{"formula": "tetragonal SrCuSeF", "sg": "P4/nmm, #129", "xc": "SOGGA", "calculated Eg [eV]": 1.1, "expt.": "SrCuSeF (P4/nmm): band gap 2.8 eV (film, UV-vis-NIR optical transmission)"}
{"formula": "BaCa2La3Ge3Sn3", "sg": "C2", "xc": "HSE03", "calculated Eg [eV]": 0.0}
{"formula": "monoclinic As2S2Se", "sg": "P21/c, #14", "xc": "DFT-LDA", "calculated Eg [eV]": 1.0, "expt.": "As2S2Se (amorphous): optical gap 1.79 eV (298 K, photon energy where absorption coefficient is about 8 cm-1, optical transmission)"}
{"formula": "(11-20) trigonal TlGeSbBr6 surface", "sg": "P312, #149", "case": "14.3 Å thin film", "xc": "r2SCAN meta-GGA", "remark": "doubtful: the cells may differ in a second way, such as a distortion that only some of them made, so their differences needn't come from the stated change", "calculated Eg [eV]": 2.5}